Computed values

* β-copper tetraiodomercurate (I-42m), -1.5% uniaxial strain along [001]: PBEsol theoretical smallest direct gap 0.602 eV; vs measured: Cu2HgI4 (I-42m): band gap 1.96 eV (film, optical measurement)
* B8 baria, +2.4% uniaxial strain along [1-100], other dimensions held: HSE06 theoretical smallest direct gap 3.824 eV, E_strained − E_unstrained 4.053 meV/atom, uniaxial stress σ (positive in tension) 2.587 GPa; vs measured: unstrained BaO (NaCl type, Fm-3m): smallest direct gap 3.98 eV (single crystal, 2 K, direct gap at X point)
* hexagonal AlBiHNa (P6_3mc): HSE06 theoretical smallest direct gap 1.424 eV
* cubic BiCoZr (F-43m), -2% uniaxial strain along [110]: LDA theoretical smallest direct gap 1.667 eV
* rhombohedral potassium hexafluorotantalate(V) (KTaF6) (R-3m), on the lattice of TlTaF6: evGW@r2SCAN theoretical smallest direct gap 12.60 eV
* orthorhombic Al4AsBi3 (Pmm2), on the lattice of Al4AsSb3: HISS theoretical smallest direct gap 1.069 eV
* Cd5S4Te (I-4m2): r²SCAN theoretical smallest direct gap 0.952 eV; vs measured: CdS0.8Te0.2 (alloy, wurtzite, P63mc): optical gap 2.0 eV (film, direct allowed transition, optical transmission)
* Cu2ZnSiS3Se (Cm): HSE06 theoretical smallest direct gap 2.303 eV
* h-BN-type magnesium monoxide, at 8 GPa: r2SCAN0 theoretical smallest direct gap 6.497 eV; vs measured: MgO (Fm-3m) at ambient pressure: band gap 7.83 eV
* hexagonal xenon (Xe) (P6_3/mmc): HSE06+D3 theoretical smallest direct gap 7.382 eV; vs measured: Xe (fcc, Fm-3m): band gap 9.3 eV
* ZnAl2HfN4 (I-42m): HSE06 theoretical smallest direct gap 4.438 eV, arithmetic mean of the Voigt and Reuss shear moduli 79.70 GPa, isotropic Young's modulus in the Voigt–Reuss–Hill (VRH) scheme 208.7 GPa, elastic tensor component C11 234.7 GPa, elastic tensor component C12 149.9 GPa, elastic tensor component C13 150.2 GPa
* monoclinic BrI2Lu (P2_1/m), +1.5% biaxial strain in the (010) plane: r²SCAN theoretical smallest direct gap 2.954 eV
* trigonal caesium zirconium chloride (Cs2ZrCl6) (P-3m1), +1.5% uniaxial strain along [1-100]: HSE12+SOC theoretical smallest direct gap 5.505 eV, E_strained − E_unstrained 0.417 meV/atom, uniaxial stress σ (positive in tension) 0.269 GPa; vs measured: Cs2ZrCl6 (Fm-3m): optical gap 4.77 eV (nanostructure, UV-visible absorption onset)
* thortveitite-type indium pyrosilicate, -0.8% uniaxial strain along [010]: HSE06 theoretical smallest direct gap 4.828 eV
* trigonal GaInN4Sc2 (P3m1): optB88-vdW theoretical smallest direct gap 1.333 eV
* monoclinic BiBrCdS2 (C2/m): r²SCAN theoretical smallest direct gap 2.151 eV
* GaAl2As3 (P3m1): HSE06 theoretical smallest direct gap 1.989 eV
* monoclinic Cl6MgZn2 (C2/m): HSE06+D3(BJ) theoretical smallest direct gap 6.087 eV, arithmetic mean of the Voigt and Reuss shear moduli 14.01 GPa, isotropic Young's modulus in the Voigt–Reuss–Hill (VRH) scheme 35.89 GPa, ν (Hill average) 0.281
* trigonal BGaP2 (P3m1), +2.4% biaxial strain in the (10-10) plane: sX-LDA theoretical smallest direct gap 1.234 eV
* orthorhombic Br2Cl3IK2S (Fmm2): HSE06 theoretical smallest direct gap 2.431 eV
* tetragonal Cl5NbRb2Se (I4mm), at 4 GPa: r²SCAN theoretical smallest direct gap 1.588 eV
* MgHgSi2Sb4 (I-4): LDA (remark: doubtful: the gap is so narrow that the bands may be crossed or inverted) theoretical smallest direct gap 0.051 eV
* HgCd3Te4 (Pmm2): DD-r2SCANH theoretical smallest direct gap 1.209 eV; vs measured: Cd0.75Hg0.25Te (alloy, F-43m): optical gap 1.15 eV (film, electrodeposited as x = 0.72, annealed at 300 C with Hg loss, optical absorption)
* LiZnSBr (P3m1): MN12-SX theoretical smallest direct gap 3.550 eV
* tetragonal aluminum orthoarsenate (AlAsO4) (I-4): GLLB-SC theoretical smallest direct gap 8.210 eV
* alpha-dimagnesium tricarbide, -3.6% biaxial strain in the (001) plane, other dimensions held: PBEsol theoretical smallest direct gap 2.893 eV
* ScAlCO (P63mc), +0.8% uniaxial strain along [1-100]: HSE06 theoretical smallest direct gap 3.417 eV
* trigonal BaO8TiV2 (P-3m1): PBEsol theoretical smallest direct gap 2.308 eV
* monoclinic Br4Cl2CsLiSn (C2): DD-RSH-CAM theoretical smallest direct gap 5.407 eV
* rhombohedral Br6CdLi2Sn (R3), +1.5% biaxial strain in the (10-10) plane, other dimensions held: GLLB-SC theoretical smallest direct gap 3.892 eV
* K3NaMoWO8 (P3m1), +1% uniaxial strain along [11-20], other dimensions held: r2SCAN+D3(BJ)-ATM theoretical smallest direct gap 5.054 eV
* orthorhombic Cd3STe3Zn (Pmm2), +2% uniaxial strain along [001], other dimensions held: DD-RSH-CAM+SOC theoretical smallest direct gap 1.311 eV